DFT results

K2PdSe2 (Cmc21) was studied in r2SCAN, where its volume equals 28 Å³ per atom. AuSnTa6 (Pm-3) was studied in PBEsol, where its volume equals 18 Å³ per atom. Within EAM (force field), NiPd5 (P4/mmm) is found to have a volume of 14 Å³ per atom. Within r²SCAN+D3(BJ)-ATM, Al3As5B2 (R3m) is found to have a volume of 19 Å³ per atom. AlO4W (I41/a) was studied in CHGNet 0.3.0 (machine-learned potential), where its volume equals 11 Å³ per atom. In the lab, AlO4W (C2/m) shows a volume of 9.78 Å³/atom (diffraction). Mg2TeSO8 (P-4m2) was studied in r2SCAN, where its volume equals 23 Å³ per atom. Within PBEsol, CuDyOSe (P4/nmm) (remark: not the ground state) is found to have a volume of 16 Å³ per atom. Ni6Cu5Al (Immm) was studied in EAM (force field), where its volume equals 12 Å³ per atom. Within PET-OMat-S (machine-learned potential), Ag2Au6Mn (C2/m) is found to have a volume of 18 Å³ per atom. Within r2SCAN, Ir3Ta (R-3m) is found to have a volume of 15 Å³ per atom. Experiment gives Ir3Ta (Pm-3m) a volume of 14.70 Å³/atom (diffraction). BaBr4Mg2S4Sr3 (Amm2) was studied in PBEsol, where its volume equals 27 Å³ per atom. Within PBEsol+D3(BJ), Sr3STeSe (P2/m) is found to have a volume of 30 Å³ per atom. CeRbS2 (R-3m) was studied in SevenNet-0+D3(BJ) (machine-learned potential), where its volume equals 29 Å³ per atom. As measured, it has a volume of 29.77 Å³/atom (293 K, diffraction). Ag2S3Se2Sr2Zr (C2/m) was studied in r2SCAN, where its volume equals 24 Å³ per atom. CuKNaS2 (Cmc21) was studied in PBEsol, where its volume equals 22 Å³ per atom. B4NbTi2 (Immm) was studied in MACE-MPA-0 (machine-learned potential), where its volume equals 10 Å³ per atom.